crystal; space group; system; functional; result; experiment
tetragonal triiron silicide; #121; -; DFT (r2SCAN); volume 12 Å3/atom; Fe3Si (Fm-3m): volume = 11.24 Å³/atom (diffraction)
BiMg2O2(AsO4); Cmcm; -; an independent-particle absorption spectrum (r2SCAN, shifted to HSE06's gap); "computed absorption onset offset E_onset − Eg 0.14 eV; optical anisotropy Δn (589 nm) 0.080; real refractive index (589 nm) 1.89"; -
tetragonal LiFeP; #129; -; rev-vdW-DF2; total magnetic moment per atom 0.0 μB/atom; -
monoclinic TaNb4C4; #12; -; r2SCAN+rVV10; "modulus of rigidity 168 GPa; E 416 GPa"; -
Y2Ir2O7; Fd-3m; -; Meep, on r2SCAN; "365 nm extinction ratio as a wire-grid polarizer 5.8 dB; pass-axis transmittance of the wire grid at 365 nm 87 %"; -
monoclinic Sr2Co2Ge2N; #12; (20-1) face; DFT (r2SCAN); workfunction 2.4 eV; -
monoclinic niobium(III) oxide; #15; -; hybrid DFT (HSE06); total magnetic moment per atom 0.0 μB/atom; -
triclinic mercury(II) tellurite; #2; -; DFT (r2SCAN); "density 7.86 g/cm3; energy relative to competing phases 12 meV atom⁻¹; atomisation energy per atom 3.08 eV atom⁻¹"; HgTeO3 (phase not stated): density = 7.66 g/cm³
AcFeO3; Pm-3m; (211) surface; r2SCAN+U; E_surf 1.4 J m⁻²; -
tetragonal Ba2CuScO4; #123; -; AMSET without the carriers' screening of phonons (r2SCAN's bands fitted to HSE06's, with spin-orbit coupling); "n-type carrier mobility at 600 K computed with AMSET 2 cm2/V·s; n-type PF_max at 600 K calculated with AMSET 3.1 μW/(cm K²); Seebeck coefficient calculated with AMSET at 600 K and an electron concentration of 10¹⁹ cm⁻³ -471 uV/K; maximum n-type thermoelectric figure of merit at 600 K for an assumed κL 0.16; AMSET-calculated n-type mobility at 600 K along the axis with the second-highest mobility 2 cm2/V·s; 1/τ_POP (electrons, pure crystal, 600 K) 615.3 per ps"; -
scheelite-type calcium tungstate; -; temperature: 300, mass of: W, mass: 32.1; Boltzmann equation in r2SCAN, with W's mass set to 32.1; "relative coherence contribution to the lattice thermal conductivity at 300 K (BTE, r2SCAN, one element's mass changed) 13.43 %; relative weight of four-phonon processes in the scattering of heat-conducting phonons at 300 K after changing the mass of one atomic species (r2SCAN Boltzmann transport) 6.8 %; mean free path Λ50 at which the normalized cumulative κ_lat reaches 0.5 (r²SCAN BTE, one element's mass modified, T = 300 K) 7.8 nm; BTE-calculated LTC along the a axis at 300 K using r2SCAN with one element assigned a different mass 4.07 W m-1 K-1; b-direction κph at 300 K from the Peierls–Boltzmann equation at the r²SCAN level, with one element assigned a different atomic mass 4.07 W m-1 K-1; c-axis lattice thermal conductivity at 300 K from the Boltzmann transport equation in r2SCAN with the atomic mass of one element altered 3.71 W m-1 K-1"; -
monoclinic Cu4AuAl; #12; -; DFT (r2SCAN); bulk modulus K 155 GPa; -
monoclinic CaGe4O9; #5; -; DFT (r2SCAN); "density 4.65 g/cm3; energy relative to competing phases 27 meV atom⁻¹; atomisation energy per atom 5.14 eV atom⁻¹"; CaGe4O9 (hexagonal): density = 4.61 g/cm³
orthorhombic WMo; #65; (113) face; DFT (r2SCAN); E_surf 3.4 J m⁻²; -
Ba2MnTe3; Pnma; -; r2SCAN+rVV10; "density 5.43 g/cm3; energy relative to competing phases -19 meV atom⁻¹; atomisation energy per atom 4.19 eV atom⁻¹"; -
orthorhombic Ba2ThSe4; #55; -; hybrid DFT (HSE06); computed band gap 2.8 eV; -